* GaAlO3 (R3c), +2.4% biaxial strain in the (0001) plane: PBEsol strain energy 15.73 meV/atom, avg. in-plane stress (+ = tension) 11.49 GPa
* PtNiGeSi (Pmc21), +0.75% shear strain between [001] and [100]: PBE average DOS within approximately ±0.2 eV of the Fermi level 0.256 states/eV per atom
* SnSi3O8 (C2): r²SCAN computed smallest direct gap 4.060 eV
* CoAg2Cu (P-6m2), biaxially strained by +1% in the (0001) plane: PBE cell length a 2.786 Å, lattice constant c 8.922 Å, density 9.364 g/cm^3, nearest-neighbor distance averaged over all atoms 2.749 Å, shortest Co–neighbor distance in the first coordination shell 2.751 Å, distance from cobalt to the furthest atom in its first coordination sphere 2.786 Å
* CdHgSTe (P4/mmm), 4.5 GPa: PBEsol cell length a 3.976 Å, lattice constant c 5.702 Å, density 8.706 g/cm^3, nearest-neighbor distance averaged over all atoms 2.812 Å, shortest Hg–neighbor distance in the first coordination shell 2.812 Å, distance from mercury to the furthest atom in its first coordination sphere 2.851 Å
* CrAlB3 (Cm): PBE computed band gap 0.00 eV
* MoCrO6 (Pm): PBE+D3(BJ) (remark: without LO-TO splitting) top zone-centre optical mode 1027 cm-1
* EuAuIn (Pnma): PBE+U computed gap between occupied and unoccupied bands at the sampled k-points (may overestimate the band gap, reported as 0 below 0.1 eV) 0.00 eV
* CdZnTe2 (P3m1), +3% biaxial strain in the (0001) plane, other dimensions held: PET-OMAD-S (machine-learned potential) strain energy 15.85 meV/atom, avg. in-plane stress (+ = tension) 2.570 GPa
* WMo (Cmmm): rev-vdW-DF2 V/N 15.8 Å3/atom
* WMoSe2Te2 (P3m1), +0.75% biaxial strain in the (0001) plane: rVV10 cell length a 3.499 Å, density 7.942 g/cm^3, nearest-neighbor distance averaged over all atoms 2.663 Å, shortest Mo–neighbor distance in the first coordination shell 2.603 Å, distance from molybdenum to the furthest atom in its first coordination sphere 2.747 Å, strain component in the direction normal to (0001) -0.397 %
* hexagonal yttrium(III) oxide (P-3m1): r²SCAN computed band gap 4.75 eV; vs lab value: Y2O3 (bixbyite, Ia-3): band gap = 5.5 eV
* Zr2TiTaSi4 (Pmm2): LDA computed band gap 0.00 eV
* AgAuCd2Bi2 (R3m), +1% biaxial strain in the (0001) plane: PBE cell length a 4.879 Å, lattice constant c 23.27 Å, density 9.838 g/cm^3, nearest-neighbor distance averaged over all atoms 2.943 Å, shortest Au–neighbor distance in the first coordination shell 2.937 Å, distance from gold to the furthest atom in its first coordination sphere 2.971 Å
* Pt (platinum): r²SCAN average DOS within approximately ±0.2 eV of the Fermi level 1.749 states/eV per atom, ⟨vF⟩ 4.361 10⁵ m/s
* In2Si2O7 (indium pyrosilicate) (C2/m), biaxially strained by +1% in the (001) plane: HSE06@PBE computed smallest direct gap 4.612 eV
* trigonal tellurium, biaxially strained by -1% in the (0001) plane: r²SCAN V/N 35.5 Å3/atom; vs lab value: unstrained Te (P3121): volume = 33.94 Å³/atom (diffraction)
* CaHgOS (P63mc), biaxially strained by -1.6% in the (0001) plane: r²SCAN strain component in the direction normal to (0001) 1.484 %
* KHgAs (P63/mmc): PBEsol V/N 29.5 Å3/atom; vs lab value: volume = 29.24 Å³/atom (diffraction)
* Mo4SSeTe6 (Pm), -0.5% uniaxial strain along [010]: r2SCAN+D3(BJ) cell length a 5.994 Å, unit cell dimension b 3.439 Å, lattice constant c 13.75 Å, density 7.383 g/cm^3, nearest-neighbor distance averaged over all atoms 2.626 Å, shortest Mo–neighbor distance in the first coordination shell 2.433 Å
* B2 ScCd (Pm-3m): rev-vdW-DF2 compression modulus 71 GPa
* Ag2Cl3 (R-3c): LDA V/N 20.9 Å3/atom
* ScNbO4 (P21): PBEsol (remark: doubtful) average electron effective mass 2.41 m_e
* CuTaSe3 (Amm2): PET-OMAD-S (machine-learned potential) Voigt–Reuss–Hill shear modulus 27.58 GPa, polycrystalline Young's modulus (Hill) 73.44 GPa